DFT results

Task: estimate the AM05 result for MgB2GeO6 (R-3).
Answer: ΔH_f -2.35 eV/atom

Task: estimate the DFT (r2SCAN) result for Ga3AsSb2 (Imm2, #44).
Answer: wavenumber of the lowest-lying optical phonon at the Brillouin zone centre (negative if imaginary) 60.41 1/cm, orientation-averaged phonon thermal conductivity at 300 K 22.14 W m⁻¹ K⁻¹ and mean phonon thermal conductivity κ_ph at 300 K, excluding phonon-isotope scattering 22.58 W m⁻¹ K⁻¹

Task: estimate the DFT-PBEsol result for ThCdNAs (R-3m, #166) (+1.5% uniaxial strain parallel to [11-20]).
Answer: mean atomic volume 20.4 Å³ per atom

Task: estimate the DFT-PBEsol result for Ta2Nb3TiC6 (P3m1, #156).
Answer: ΔH_f -0.71 eV/atom

Q: What does DFT (LDA) give for Ni8Al3C (P422, #89)?
A: The density of states N(E) averaged over approximately E_F ± 0.4 eV is 0.676 states/eV per atom.

Q: What does DFT-PBEsol give for MoNi (P21/m) (remark: without LO-TO splitting)?
A: The highest optical phonon frequency at Γ is 281 1/cm.

Q: What does DFT-PBEsol give for HfIr2In (Fm-3m, #225)?
A: The wavenumber of the lowest-lying optical phonon at the Brillouin zone centre (negative if imaginary) is 101.1 1/cm.

Q: What does DFT-PBEsol give for Sn2As2Te5 (Cm, #8) (remark: without LO-TO splitting)?
A: The highest optical phonon frequency at Γ is 152 1/cm.

Q: What does hybrid DFT (HSE06) give for CaSn2Sb (P4/mmm, #123) (biaxial ε_∥ = -4.5%, (001) plane)?
A: The calculated band-gap energy is 0.00 eV.

Q: What does HSE12 give for 4H-zinc sulfide (P63mc, #186) (-0.8% uniaxial strain parallel to [0001])?
A: The calculated band-gap energy is 3.85 eV.
In the lab, unstrained ZnS (4H, P63mc) shows a band gap of 3.85 eV.

Task: estimate the rMS-RPBEl result for ReO3-type calcium hexafluorozirconate (biaxial ε_∥ = +0.8%, (001) plane).
Answer: strain-induced change in total energy 0.680 meV/atom and mean in-plane normal stress in the tension-positive convention 1.067 GPa

Task: estimate the PET-OMAD-S (machine-learned potential) result for In4GaP2Sb3 (R3m).
Answer: wavenumber of the lowest-lying optical phonon at the Brillouin zone centre (negative if imaginary) 27.24 1/cm

Q: What does DFT (r2SCAN) give for Mg4NbPN6 (Cm, #8) (lattice parameters set to Mg4AsPN6 values)?
A: The static k value is 9.4.

Q: What does optB86b-vdW give for ReSn4 (Fmmm, #69) (lattice parameters set to MnSn4 values)?
A: The density of states N(E) averaged over approximately E_F ± 0.4 eV is 0.491 states/eV per atom.

Task: estimate the rVV10 result for zirconium diselenide (ZrSe2) (R-3m, #166).
Answer: wavenumber of the lowest-lying optical phonon at the Brillouin zone centre (negative if imaginary) 19.94 1/cm

Q: What does LDA (VWN) give for Os2B3 (P63/mmc, #194)?
A: The density of states N(E) averaged over approximately E_F ± 0.2 eV is 0.162 states/eV per atom.

Q: What does hybrid DFT (HSE06) give for MgYGaGe2 (P3m1, #156)?
A: The single-crystal elastic constant C33 is 119.8 GPa, the single-crystal elastic constant C44 is 48.02 GPa, the ν (Hill average) is 0.225, the isotropic aggregate V_P is 5.075 km s⁻¹, the transverse elastic wave velocity in the polycrystal is 3.023 km s⁻¹ and the Debye temperature Θ_D from the average sound velocity is 356.8 K.

Q: What does vdW-DF2 give for wurtzite InAs (P63mc) (+0.8% uniaxial strain along [0001]) (remark: without LO-TO splitting)?
A: The highest optical phonon frequency at Γ is 183 1/cm.
As measured, InAs (P63mc) has a highest zone-centre phonon of 217.2 cm⁻¹ (nanostructure, 78 K, Raman scattering).

Task: estimate the DFT (r2SCAN) result for Sr2AgHg (Amm2, #38).
Answer: density of states N(E) averaged over approximately E_F ± 0.2 eV 0.665 states/eV per atom and mean Fermi speed 4.365 10⁵ m/s

Q: What does DFT (r2SCAN) give for LiHfIrGe (F-43m, #216) (lattice parameters set to LiHfIrSn values)?
A: The average nearest-neighbor distance ⟨d_NN⟩ is 2.779 angstrom and the mean distance between the germanium site and the 8 closest atoms is 2.779 angstrom.

Task: estimate the SCAN+rVV10 result for sodium tetraiodoindate (NaInI4) (I-4, #82).
Answer: ΔH_f -1.07 eV/atom

Q: What does DFT-PBEsol give for Ce2O2S (P-3m1)?
A: The wavenumber of the lowest-lying optical phonon at the Brillouin zone centre (negative if imaginary) is 109.9 1/cm.

Task: estimate the DFT (r2SCAN) result for Li2Tl2STe3 (C2, #5) (biaxial ε_∥ = +0.5%, (001) plane).
Answer: calculated band-gap energy 0.92 eV

Q: What does MACE-MPA-0+D3(BJ) (machine-learned potential) give for ThOsH6 (R-3m, #166) (biaxial ε_∥ = +3%, (10-10) plane)?
A: The mean atomic volume is 8.8 Å³ per atom.

Task: estimate the DFT (LDA) result for Mg3Pd2Cu (P4/mmm, #123).
Answer: ΔH_f -0.51 eV/atom

Task: estimate the TM result for Ga6AlAs7 (I-4m2, #119) (remark: doubtful: it includes the strain energy of another functional's geometry).
Answer: ΔH_f -0.31 eV/atom

Task: estimate the PET-MAD-S 1.6 (machine-learned potential) result for In4HgSeTe2 (P2/m, #10) (external pressure of 1 GPa) (remark: without LO-TO splitting).
Answer: highest optical phonon frequency at Γ 126 1/cm

Task: estimate the DFT-PBEsol result for cubic antiperovskite Mn3InN.
Answer: density of states N(E) averaged over approximately E_F ± 0.2 eV 0.789 states/eV per atom, spin polarization near the Fermi level -30.48 % and maximum local spin moment 1.018 Bohr magnetons

Task: estimate the DFT (r2SCAN) result for LiAg2Ge (Fm-3m, #225).
Answer: λ 0.527 and electron mean free path at 300 K 9.185 nm

Q: What does r2SCAN+D3(BJ)-ATM give for Rb2Li2ThO4 (C2/m, #12) (ε_biax = +2.25% in the (010) plane, all other strains zero)?
A: The static k value is 13.5.

Task: estimate the MACE-MPA-0 (machine-learned potential) result for ZnTa2N4 (Fd-3m, #227).
Answer: mean atomic volume 12.0 Å³ per atom

Task: estimate the DFT-PBEsol result for Y3Lu3Al2O2 (Fmmm) (remark: doubtful: the cell and its end members may not have kept one structure).
Answer: alloy formation enthalpy from the Pm-3m parent compounds Y3AlO and Lu3AlO 0.564 meV/atom